Computed values

At the DFT (LDA) level, Ni2Ag3 (R-3m) shows a density of states within about 0.2 eV of the Fermi level of 0.885 states/eV per atom and a spin polarisation near the Fermi level of -32.35 %.
At the DFT-PBEsol level, tetragonal Ge2 Pt1 Si1 Sr1 (I4mm) shows a phonon-limited resistivity at 300 K of 18.0 μΩ cm.
At the DFT-r2SCAN level, rhombohedral La4 O12 Ti3 (R-3) ((11-20) biaxial strain, ε = +2.4%) shows a calculated band gap of 3.37 eV. Experiment gives unstrained La4 O12 Ti3 (R-3) a band gap of 3.95 eV (powder, diffuse reflectance onset).
According to DFT-PBEsol, monoclinic Ba1 O18 Pb2 V6 (C2) has a transverse speed of sound in a polycrystal of 2.089 km/s and an elastic Debye temperature of 282.7 K.
At the DFT-r2SCAN level, BaSeI (Immm) (on the lattice of BaTeI) shows a calculated smallest direct gap of 2.414 eV.
At the DFT-PBEsol level, monoclinic F3 Ge1 K1 (P21/m) shows a shear modulus (Hill average) of 8.00 GPa, a Young's modulus (Hill average) of 20.14 GPa, a Poisson's ratio (Hill average) of 0.259, a longitudinal speed of sound in a polycrystal of 2.824 km/s, a transverse speed of sound in a polycrystal of 1.611 km/s and an elastic Debye temperature of 202.7 K.
At the B1WC level, β-cristobalite AlPO4 (F-43m) shows a volume of 17.4 Å³/atom. When AlPO4 (P3221) is measured, the volume is 12.88 Å³/atom (298 K, diffraction).
At the PET-MAD-S 1.6 (machine-learned potential) level, trigonal Mo2 N1 (P-31m) (lattice parameters set to Ta2N values) shows a lowest optical phonon at the zone centre (negative if imaginary) of 127.3 cm⁻¹.
According to DFT-r2SCAN, quaternary Heusler TiFeCoAl has a bulk modulus of 207 GPa.
At the LAK level, tetragonal Mg1 Sc1 Zr1 (I4mm) shows a volume of 24.2 Å³/atom.
At the HSE03 level, cubic Au1 Nb6 Pd1 (Pm-3) shows a density of states within about 0.4 eV of the Fermi level of 0.951 states/eV per atom.
According to DFT-r2SCAN, Se1 Zn1 (uniaxial strain ε = +1.5% along [001]) has an energy relative to the unstrained cell of 0.828 meV/atom and a uniaxial stress, positive in tension of 0.793 GPa.